Simulation summary

Formula; Symmetry; System; Theory; Remark; Volume [Å³ per atom]; lab value
Cs4HgNi3F12; R-3m; -; r2SCAN meta-GGA; -; 17.0; -
Cs3RbCl4; Cmmm; -1% biaxial strain in the (001) plane; PET-OMat-S (machine-learned potential); -; 35.4; -
CdZnSSe; Pmm2; +1.5% biaxial strain in the (100) plane; r2SCAN meta-GGA; -; 24.3; -
zinc blende indium mononitride; -; -; DFT-LDA; -; 15.0; InN (P63mc): volume 15.39 Å³/atom (diffraction)
Li2Ag4O3; P-3m1; -; DFT-LDA; -; 11.9; -
NbP (niobium monophosphide); P63/mmc; -; PET-OMAD-S (machine-learned potential); doubtful: it relaxed to a cell whose proportions differ from the given one's by over 8%; 15.8; -
Ge3Si3N8; Imm2; +2% biaxial strain in the (001) plane; DFT (PBEsol); -; 9.5; -
Ru2GeSi; P4/mmm; -; DFT (PBE); -; 13.3; -
Mo2SeTe3; P3m1; +1.5% biaxial strain in the (0001) plane; PBE+D3(BJ); -; 23.5; -
WNiSi; Amm2; -; CHGNet 0.3.0 (machine-learned potential); -; 12.5; -
MgZnO2; P3m1; -; revPBE; -; 12.7; -
NaBBr4; Cmcm; -; PBE+D3(BJ); -; 28.3; -
Si; Pm-3m; +1% biaxial strain in the (111) plane; PET-OMAD-S (machine-learned potential); -; 15.9; unstrained Si (Fd-3m): volume 20.02 Å³/atom (300 K, diffraction)
B2AsSb; P3m1; -; PET-OMAD-S (machine-learned potential); -; 15.7; -
Hf3ZrSe5Te3; Pm; -3% biaxial strain in the (001) plane; PET-MAD-S 1.6+D3(BJ) (machine-learned potential); -; 26.0; -
Sc5Al3N8; P2/m; Pm order with 46% unlike pairs; DFT (PBE); -; 10.4; -
ZnSnN2 (zinc tin nitride); Pm; -; DFT-LDA; -; 13.1; -
YTiO3; R3c; -; DFT-LDA; -; 11.4; YTiO3 (Pnma): volume 11.55 Å³/atom (293 K, diffraction)
hcp elemental iron; -; +3% uniaxial strain along [11-20]; PET-OMAD-S (machine-learned potential); -; 10.0; unstrained Fe (Im-3m): volume 11.77 Å³/atom (300 K, diffraction)
ZrTi2NbSi8; Pm; -; r2SCAN meta-GGA; -; 15.0; -
VWCN; R3m; -; DFT (PBE); -; 9.9; -
Sr2Zr2O3Se3; Pmmm; -; DFT (PBE); -; 21.7; -
SrMgSi; P4/nmm; -; WC; -; 25.3; -
AgHgClBr; P3m1; -; DFT (PBEsol); -; 29.9; -
In2CoNiBi2; R3m; +0.75% uniaxial strain along [0001]; PET-OMat-S (machine-learned potential); -; 22.1; -
MgZn5O6; R3; -; DFT (PBEsol); -; 11.9; -
GaAlBN3; P3m1; at 6 GPa; PET-MAD-S 1.6 (machine-learned potential); -; 9.0; -
NaI; Pm-3m; -; TPSS; -; 33.2; NaI (Fm-3m): volume 33.90 Å³/atom (diffraction)
ZrS2 (zirconium disulphide); P63mc; -; PBE+D3(BJ); -; 22.1; -
PbMg4S5; I4/mmm; -; DFT (PBEsol); -; 19.5; -
MnAu4; I4/m; -; DFT (PBE); -; 17.3; -
MgZnSe2; P3m1; +2.25% uniaxial strain along [0001]; SevenNet-l3i5 (machine-learned potential); -; 25.7; -